Calculated properties

Within Boltzmann equation in r2SCAN+rVV10, zinc-blende SiC (temperature: 300, grain: 20) is found to have a mean κ_lat at T = 300 K obtained by solving the phonon Boltzmann equation with r2SCAN force constants of 501.17 W/m·K, a minimum over directions of the lattice thermal conductivity κ_l at 300 K from r2SCAN Boltzmann transport of 501.17 W/m·K, a lattice thermal conductivity anisotropy ratio κ_max/κ_min at 300 K (BTE, r2SCAN) of 1.00, an average phonon linewidth-to-frequency ratio at 300 K from the Boltzmann transport equation with r2SCAN of 0.13 %, an off-diagonal share of the lattice thermal conductivity at 300 K from r2SCAN Boltzmann transport of 0.66 % and a direction-averaged lattice thermal conductivity κ_L for 20 nm grains at 300 K from dispersion-corrected r2SCAN of 37.85 W/m·K. When it is measured, the thermal conductivity is 4.9 W/(cm K) (β).

Al6WO12 (R-3) (temperature: 300) was studied in Boltzmann equation in r2SCAN, where its mean κ_lat at T = 300 K obtained by solving the phonon Boltzmann equation with r2SCAN force constants equals 14.65 W/m·K, its lowest directional κ_L at 300 K (r2SCAN) equals 14.4 W/m·K, its lattice thermal conductivity anisotropy ratio κ_max/κ_min at 300 K (BTE, r2SCAN) equals 1.03, its average phonon linewidth-to-frequency ratio at 300 K from the Boltzmann transport equation with r2SCAN equals 0.83 % and its off-diagonal share of the lattice thermal conductivity at 300 K from r2SCAN Boltzmann transport equals 4.44 %.

Within Boltzmann equation in r2SCAN, AlVO4 (Cmcm) (temperature: 300) is found to have a mean κ_lat at T = 300 K obtained by solving the phonon Boltzmann equation with r2SCAN force constants of 22.34 W/m·K, a lowest directional κ_L at 300 K (r2SCAN) of 19.8 W/m·K, a lattice thermal conductivity anisotropy ratio κ_max/κ_min at 300 K (BTE, r2SCAN) of 1.29, an average phonon linewidth-to-frequency ratio at 300 K from the Boltzmann transport equation with r2SCAN of 0.94 % and an off-diagonal share of the lattice thermal conductivity at 300 K from r2SCAN Boltzmann transport of 1.64 %.

Within Boltzmann equation in r2SCAN, Be10O7N2 (R3m) (temperature: 300, grain: 20) is found to have a mean κ_lat at T = 300 K obtained by solving the phonon Boltzmann equation with r2SCAN force constants of 118.61 W/m·K, a minimum over directions of the lattice thermal conductivity κ_l at 300 K from r2SCAN Boltzmann transport of 62.09 W/m·K, a lattice thermal conductivity anisotropy ratio κ_max/κ_min at 300 K (BTE, r2SCAN) of 2.37, an average phonon linewidth-to-frequency ratio at 300 K from the Boltzmann transport equation with r2SCAN of 0.32 %, an off-diagonal share of the lattice thermal conductivity at 300 K from r2SCAN Boltzmann transport of 0.89 % and a direction-averaged κ_L (r2SCAN, 300 K, 20 nm grains) of 31.5 W/m·K.

BaIn4Se7 (Pc) (temperature: 300) was studied in Boltzmann equation in r2SCAN, where its mean κ_lat at T = 300 K obtained by solving the phonon Boltzmann equation with r2SCAN force constants equals 0.35 W/m·K, its minimum over directions of the lattice thermal conductivity κ_l at 300 K from r2SCAN Boltzmann transport equals 0.32 W/m·K, its lattice thermal conductivity anisotropy ratio κ_max/κ_min at 300 K (BTE, r2SCAN) equals 1.28, its mean relative phonon linewidth at 300 K (r2SCAN) equals 3.5 % and its relative coherence contribution to the lattice thermal conductivity at 300 K (r2SCAN) equals 36 %.

Li2Ca8O9 (R-3m) (temperature: 300, grain: 20) was studied in Boltzmann equation in r2SCAN, where its mean κ_lat at T = 300 K obtained by solving the phonon Boltzmann equation with r2SCAN force constants equals 12.92 W/m·K, its minimum over directions of the lattice thermal conductivity κ_l at 300 K from r2SCAN Boltzmann transport equals 10.62 W/m·K, its lattice thermal conductivity anisotropy ratio κ_max/κ_min at 300 K (BTE, r2SCAN) equals 1.33, its average phonon linewidth-to-frequency ratio at 300 K from the Boltzmann transport equation with r2SCAN equals 1.98 %, its off-diagonal share of the lattice thermal conductivity at 300 K from r2SCAN Boltzmann transport equals 6.94 % and its direction-averaged κ_L (r2SCAN, 300 K, 20 nm grains) equals 6.2 W/m·K.

MgSnSb2 (I-42d) (temperature: 300) was studied in Boltzmann equation in r2SCAN+rVV10, where its mean κ_lat at T = 300 K obtained by solving the phonon Boltzmann equation with r2SCAN force constants equals 7.95 W/m·K, its minimum over directions of the lattice thermal conductivity κ_l at 300 K from r2SCAN Boltzmann transport equals 7.90 W/m·K, its lattice thermal conductivity anisotropy ratio κ_max/κ_min at 300 K (BTE, r2SCAN) equals 1.02, its average phonon linewidth-to-frequency ratio at 300 K from the Boltzmann transport equation with r2SCAN equals 0.93 % and its off-diagonal share of the lattice thermal conductivity at 300 K from r2SCAN Boltzmann transport equals 0.96 %.

Within Boltzmann equation in r2SCAN, K2HgZn2GeTe6 (C2/c) (temperature: 300) is found to have a mean κ_lat at T = 300 K obtained by solving the phonon Boltzmann equation with r2SCAN force constants of 0.28 W/m·K, a minimum over directions of the lattice thermal conductivity κ_l at 300 K from r2SCAN Boltzmann transport of 0.19 W/m·K, a lattice thermal conductivity anisotropy ratio κ_max/κ_min at 300 K (BTE, r2SCAN) of 1.74, a mean relative phonon linewidth at 300 K (r2SCAN) of 6.8 % and a relative coherence contribution to the lattice thermal conductivity at 300 K (r2SCAN) of 53 %.

In3SbTe3 (Cm) (temperature: 300) was studied in Boltzmann equation in r2SCAN+rVV10, where its mean κ_lat at T = 300 K obtained by solving the phonon Boltzmann equation with r2SCAN force constants equals 1.69 W/m·K, its minimum over directions of the lattice thermal conductivity κ_l at 300 K from r2SCAN Boltzmann transport equals 1.12 W/m·K, its lattice thermal conductivity anisotropy ratio κ_max/κ_min at 300 K (BTE, r2SCAN) equals 2.32, its average phonon linewidth-to-frequency ratio at 300 K from the Boltzmann transport equation with r2SCAN equals 1.88 % and its off-diagonal share of the lattice thermal conductivity at 300 K from r2SCAN Boltzmann transport equals 2.89 %.

Within Boltzmann equation in r2SCAN, MgBeO2 (I-42d) (temperature: 300) is found to have a mean κ_lat at T = 300 K obtained by solving the phonon Boltzmann equation with r2SCAN force constants of 33.05 W/m·K, a minimum over directions of the lattice thermal conductivity κ_l at 300 K from r2SCAN Boltzmann transport of 30.05 W/m·K, a lattice thermal conductivity anisotropy ratio κ_max/κ_min at 300 K (BTE, r2SCAN) of 1.15, an average phonon linewidth-to-frequency ratio at 300 K from the Boltzmann transport equation with r2SCAN of 0.60 % and an off-diagonal share of the lattice thermal conductivity at 300 K from r2SCAN Boltzmann transport of 1.00 %.

MgSb2Te2Se2 (R-3m) (temperature: 300) was studied in Boltzmann equation in r2SCAN+rVV10, where its mean κ_lat at T = 300 K obtained by solving the phonon Boltzmann equation with r2SCAN force constants equals 1.48 W/m·K, its minimum over directions of the lattice thermal conductivity κ_l at 300 K from r2SCAN Boltzmann transport equals 0.63 W/m·K, its lattice thermal conductivity anisotropy ratio κ_max/κ_min at 300 K (BTE, r2SCAN) equals 3.04, its average phonon linewidth-to-frequency ratio at 300 K from the Boltzmann transport equation with r2SCAN equals 5.31 % and its off-diagonal share of the lattice thermal conductivity at 300 K from r2SCAN Boltzmann transport equals 14.18 %.

Within Boltzmann equation in r2SCAN, Nd2PdPtO5 (Pm) (temperature: 300) is found to have a mean κ_lat at T = 300 K obtained by solving the phonon Boltzmann equation with r2SCAN force constants of 6.90 W/m·K, a lowest directional κ_L at 300 K (r2SCAN) of 5.90 W/m·K, a lattice thermal conductivity anisotropy ratio κ_max/κ_min at 300 K (BTE, r2SCAN) of 1.39, an average phonon linewidth-to-frequency ratio at 300 K from the Boltzmann transport equation with r2SCAN of 1.08 % and an off-diagonal share of the lattice thermal conductivity at 300 K from r2SCAN Boltzmann transport of 4.05 %.

K3Ta3O6(BO3)2 (P-62m) (temperature: 300, grain: 20) was studied in Boltzmann equation in r2SCAN, where its mean κ_lat at T = 300 K obtained by solving the phonon Boltzmann equation with r2SCAN force constants equals 2.52 W/m·K, its minimum over directions of the lattice thermal conductivity κ_l at 300 K from r2SCAN Boltzmann transport equals 1.46 W/m·K, its lattice thermal conductivity anisotropy ratio κ_max/κ_min at 300 K (BTE, r2SCAN) equals 3.16, its average phonon linewidth-to-frequency ratio at 300 K from the Boltzmann transport equation with r2SCAN equals 5.63 %, its off-diagonal share of the lattice thermal conductivity at 300 K from r2SCAN Boltzmann transport equals 24.98 % and its direction-averaged κ_L (r2SCAN, 300 K, 20 nm grains) equals 1.9 W/m·K.

Within Boltzmann equation in r2SCAN+rVV10, zinc-blende AlN (temperature: 300, grain: 20) is found to have a mean κ_lat at T = 300 K obtained by solving the phonon Boltzmann equation with r2SCAN force constants of 321.45 W/m·K, a minimum over directions of the lattice thermal conductivity κ_l at 300 K from r2SCAN Boltzmann transport of 321.45 W/m·K, a lattice thermal conductivity anisotropy ratio κ_max/κ_min at 300 K (BTE, r2SCAN) of 1.00, an average phonon linewidth-to-frequency ratio at 300 K from the Boltzmann transport equation with r2SCAN of 0.17 %, an off-diagonal share of the lattice thermal conductivity at 300 K from r2SCAN Boltzmann transport of 0.58 % and a direction-averaged lattice thermal conductivity κ_L for 20 nm grains at 300 K from dispersion-corrected r2SCAN of 40.1 W/m·K. In experiments on AlN (P63mc), the thermal conductivity is 285 W/(m K) (295 K).

Within Boltzmann equation in r2SCAN, pyrochlore La2Hf2O7 (Fd-3m) (temperature: 300) is found to have a mean κ_lat at T = 300 K obtained by solving the phonon Boltzmann equation with r2SCAN force constants of 3.01 W/m·K, a lowest directional κ_L at 300 K (r2SCAN) of 3.00 W/m·K, a lattice thermal conductivity anisotropy ratio κ_max/κ_min at 300 K (BTE, r2SCAN) of 1.00, an average phonon linewidth-to-frequency ratio at 300 K from the Boltzmann transport equation with r2SCAN of 4.10 % and an off-diagonal share of the lattice thermal conductivity at 300 K from r2SCAN Boltzmann transport of 19.00 %.

Within Boltzmann equation in r2SCAN, MgZnNbO2F3 (Pmn2_1) (temperature: 300) is found to have a mean κ_lat at T = 300 K obtained by solving the phonon Boltzmann equation with r2SCAN force constants of 7.54 W/m·K, a lowest directional κ_L at 300 K (r2SCAN) of 1.93 W/m·K, a lattice thermal conductivity anisotropy κ_max/κ_min at 300 K (r2SCAN) of 6.5, a mean relative phonon linewidth at 300 K (r2SCAN) of 1.5 % and an off-diagonal share of the lattice thermal conductivity at 300 K from r2SCAN Boltzmann transport of 5.27 %.

NaInSb2 (P-42_1m) (temperature: 300) was studied in Boltzmann equation in r2SCAN+rVV10, where its mean κ_lat at T = 300 K obtained by solving the phonon Boltzmann equation with r2SCAN force constants equals 1.30 W/m·K, its minimum over directions of the lattice thermal conductivity κ_l at 300 K from r2SCAN Boltzmann transport equals 0.56 W/m·K, its lattice thermal conductivity anisotropy ratio κ_max/κ_min at 300 K (BTE, r2SCAN) equals 2.99, its average phonon linewidth-to-frequency ratio at 300 K from the Boltzmann transport equation with r2SCAN equals 4.70 % and its off-diagonal share of the lattice thermal conductivity at 300 K from r2SCAN Boltzmann transport equals 8.18 %.

Within Boltzmann equation in r2SCAN+rVV10, AgHg2AlTe4 (Pc) (temperature: 300) is found to have a mean κ_lat at T = 300 K obtained by solving the phonon Boltzmann equation with r2SCAN force constants of 0.38 W/m·K, a minimum over directions of the lattice thermal conductivity κ_l at 300 K from r2SCAN Boltzmann transport of 0.32 W/m·K, a lattice thermal conductivity anisotropy ratio κ_max/κ_min at 300 K (BTE, r2SCAN) of 1.34, an average phonon linewidth-to-frequency ratio at 300 K from the Boltzmann transport equation with r2SCAN of 7.53 % and an off-diagonal share of the lattice thermal conductivity at 300 K from r2SCAN Boltzmann transport of 26.26 %.

BiTa3S6 (R-3c) (temperature: 300) was studied in Boltzmann equation in r2SCAN (remark: without scattering by electrons), where its mean κ_lat at T = 300 K obtained by solving the phonon Boltzmann equation with r2SCAN force constants equals 8.12 W/m·K, its lowest directional κ_L at 300 K (r2SCAN) equals 2.55 W/m·K and its lattice thermal conductivity anisotropy κ_max/κ_min at 300 K (r2SCAN) equals 4.3.

Within Boltzmann equation in r2SCAN, BaZn2N2 (I4_1/amd) (temperature: 300) is found to have a mean κ_lat at T = 300 K obtained by solving the phonon Boltzmann equation with r2SCAN force constants of 3.84 W/m·K, a minimum over directions of the lattice thermal conductivity κ_l at 300 K from r2SCAN Boltzmann transport of 2.07 W/m·K, a lattice thermal conductivity anisotropy ratio κ_max/κ_min at 300 K (BTE, r2SCAN) of 2.29, an average phonon linewidth-to-frequency ratio at 300 K from the Boltzmann transport equation with r2SCAN of 2.86 % and an off-diagonal share of the lattice thermal conductivity at 300 K from r2SCAN Boltzmann transport of 8.68 %.

Within Boltzmann equation in r2SCAN, LiBeAs (P4/nmm) (temperature: 300) is found to have a mean κ_lat at T = 300 K obtained by solving the phonon Boltzmann equation with r2SCAN force constants of 8.63 W/m·K, a lowest directional κ_L at 300 K (r2SCAN) of 4.76 W/m·K, a lattice thermal conductivity anisotropy κ_max/κ_min at 300 K (r2SCAN) of 2.2, a mean relative phonon linewidth at 300 K (r2SCAN) of 3.0 % and an off-diagonal share of the lattice thermal conductivity at 300 K from r2SCAN Boltzmann transport of 2.08 %.

Y4Pt4O13 (Imm2) (temperature: 300, grain: 50) was studied in Boltzmann equation in r2SCAN, where its mean κ_lat at T = 300 K obtained by solving the phonon Boltzmann equation with r2SCAN force constants equals 12.89 W/m·K, its minimum over directions of the lattice thermal conductivity κ_l at 300 K from r2SCAN Boltzmann transport equals 12.52 W/m·K, its lattice thermal conductivity anisotropy ratio κ_max/κ_min at 300 K (BTE, r2SCAN) equals 1.06, its average phonon linewidth-to-frequency ratio at 300 K from the Boltzmann transport equation with r2SCAN equals 1.44 %, its off-diagonal share of the lattice thermal conductivity at 300 K from r2SCAN Boltzmann transport equals 2.80 % and its direction-averaged κ_L (r2SCAN, 300 K, 50 nm grains) equals 4.2 W/m·K.

Ga7Te10 (R32) (temperature: 300) was studied in Boltzmann equation in r2SCAN+rVV10, where its mean κ_lat at T = 300 K obtained by solving the phonon Boltzmann equation with r2SCAN force constants equals 1.23 W/m·K, its minimum over directions of the lattice thermal conductivity κ_l at 300 K from r2SCAN Boltzmann transport equals 1.06 W/m·K, its lattice thermal conductivity anisotropy ratio κ_max/κ_min at 300 K (BTE, r2SCAN) equals 1.49, its average frequency-normalised phonon broadening at 300 K from r2SCAN including dispersion interactions equals 1.1 % and its wave-like tunneling fraction of the lattice thermal conductivity at 300 K from r2SCAN with van der Waals corrections equals 8.00 %.

calcite-type AlBO3 (temperature: 300, grain: 20) was studied in Boltzmann equation in r2SCAN, where its mean κ_lat at T = 300 K obtained by solving the phonon Boltzmann equation with r2SCAN force constants equals 44.34 W/m·K, its minimum over directions of the lattice thermal conductivity κ_l at 300 K from r2SCAN Boltzmann transport equals 42.56 W/m·K, its lattice thermal conductivity anisotropy ratio κ_max/κ_min at 300 K (BTE, r2SCAN) equals 1.06, its average phonon linewidth-to-frequency ratio at 300 K from the Boltzmann transport equation with r2SCAN equals 0.55 %, its off-diagonal share of the lattice thermal conductivity at 300 K from r2SCAN Boltzmann transport equals 1.03 % and its direction-averaged κ_L (r2SCAN, 300 K, 20 nm grains) equals 16.0 W/m·K.

Mg3As2 (I4_1/acd) (temperature: 300) was studied in Boltzmann equation in r2SCAN+rVV10, where its mean κ_lat at T = 300 K obtained by solving the phonon Boltzmann equation with r2SCAN force constants equals 3.21 W/m·K, its minimum over directions of the lattice thermal conductivity κ_l at 300 K from r2SCAN Boltzmann transport equals 2.80 W/m·K, its lattice thermal conductivity anisotropy ratio κ_max/κ_min at 300 K (BTE, r2SCAN) equals 1.22, its average frequency-normalised phonon broadening at 300 K from r2SCAN including dispersion interactions equals 1.4 % and its wave-like tunneling fraction of the lattice thermal conductivity at 300 K from r2SCAN with van der Waals corrections equals 13 %.

Within Boltzmann equation in r2SCAN, KLaSn2Te2O12 (P312) (temperature: 300) is found to have a mean κ_lat at T = 300 K obtained by solving the phonon Boltzmann equation with r2SCAN force constants of 3.98 W/m·K, a lowest directional κ_L at 300 K (r2SCAN) of 0.89 W/m·K, a lattice thermal conductivity anisotropy κ_max/κ_min at 300 K (r2SCAN) of 6.2, a mean relative phonon linewidth at 300 K (r2SCAN) of 1.3 % and an off-diagonal share of the lattice thermal conductivity at 300 K from r2SCAN Boltzmann transport of 4.97 %.

Pb4Sn2TaAsO13 (C2) (temperature: 300) was studied in Boltzmann equation in r2SCAN, where its mean κ_lat at T = 300 K obtained by solving the phonon Boltzmann equation with r2SCAN force constants equals 0.96 W/m·K, its minimum over directions of the lattice thermal conductivity κ_l at 300 K from r2SCAN Boltzmann transport equals 0.90 W/m·K, its lattice thermal conductivity anisotropy ratio κ_max/κ_min at 300 K (BTE, r2SCAN) equals 1.12, its average phonon linewidth-to-frequency ratio at 300 K from the Boltzmann transport equation with r2SCAN equals 6.82 % and its off-diagonal share of the lattice thermal conductivity at 300 K from r2SCAN Boltzmann transport equals 71.58 %.

Cu2Mg2Hg3CdGa2Te10 (C2) (temperature: 300) was studied in Boltzmann equation in r2SCAN+rVV10, where its mean κ_lat at T = 300 K obtained by solving the phonon Boltzmann equation with r2SCAN force constants equals 0.67 W/m·K, its minimum over directions of the lattice thermal conductivity κ_l at 300 K from r2SCAN Boltzmann transport equals 0.35 W/m·K, its lattice thermal conductivity anisotropy ratio κ_max/κ_min at 300 K (BTE, r2SCAN) equals 2.45, its average frequency-normalised phonon broadening at 300 K from r2SCAN including dispersion interactions equals 4.0 % and its off-diagonal share of the lattice thermal conductivity at 300 K from r2SCAN Boltzmann transport equals 17.92 %.

VO(AsO4) (P4/n) (temperature: 300) was studied in Boltzmann equation in r2SCAN+rVV10, where its mean κ_lat at T = 300 K obtained by solving the phonon Boltzmann equation with r2SCAN force constants equals 9.11 W/m·K, its vdW-corrected r2SCAN phonon thermal conductivity κ_ph in the direction of poorest heat conduction at 300 K equals 4.16 W/m·K, its lattice thermal conductivity anisotropy ratio κ_max/κ_min at 300 K (BTE, r2SCAN) equals 2.78, its average frequency-normalised phonon broadening at 300 K from r2SCAN including dispersion interactions equals 1.5 % and its off-diagonal share of the lattice thermal conductivity at 300 K from r2SCAN Boltzmann transport equals 3.75 %.

Within Boltzmann equation in r2SCAN, α-CuGaO2 (temperature: 300) is found to have a mean κ_lat at T = 300 K obtained by solving the phonon Boltzmann equation with r2SCAN force constants of 29.50 W/m·K, a minimum over directions of the lattice thermal conductivity κ_l at 300 K from r2SCAN Boltzmann transport of 23.17 W/m·K, a lattice thermal conductivity anisotropy ratio κ_max/κ_min at 300 K (BTE, r2SCAN) of 1.82, an average phonon linewidth-to-frequency ratio at 300 K from the Boltzmann transport equation with r2SCAN of 1.82 % and an off-diagonal share of the lattice thermal conductivity at 300 K from r2SCAN Boltzmann transport of 0.48 %.

TlBa2Sr2V3O12 (I41/acd) (temperature: 300) was studied in Boltzmann equation in r2SCAN, where its mean κ_lat at T = 300 K obtained by solving the phonon Boltzmann equation with r2SCAN force constants equals 0.94 W/m·K, its minimum over directions of the lattice thermal conductivity κ_l at 300 K from r2SCAN Boltzmann transport equals 0.94 W/m·K, its lattice thermal conductivity anisotropy ratio κ_max/κ_min at 300 K (BTE, r2SCAN) equals 1.01, its mean relative phonon linewidth at 300 K (r2SCAN) equals 3.9 % and its off-diagonal share of the lattice thermal conductivity at 300 K from r2SCAN Boltzmann transport equals 48.76 %.

Within Boltzmann equation in r2SCAN+rVV10, CsInSe2 (C2/c) (temperature: 300) is found to have a mean κ_lat at T = 300 K obtained by solving the phonon Boltzmann equation with r2SCAN force constants of 0.41 W/m·K, a minimum over directions of the lattice thermal conductivity κ_l at 300 K from r2SCAN Boltzmann transport of 0.28 W/m·K, a lattice thermal conductivity anisotropy ratio κ_max/κ_min at 300 K (BTE, r2SCAN) of 1.76, an average frequency-normalised phonon broadening at 300 K from r2SCAN including dispersion interactions of 6.6 % and a wave-like tunneling fraction of the lattice thermal conductivity at 300 K from r2SCAN with van der Waals corrections of 35 %.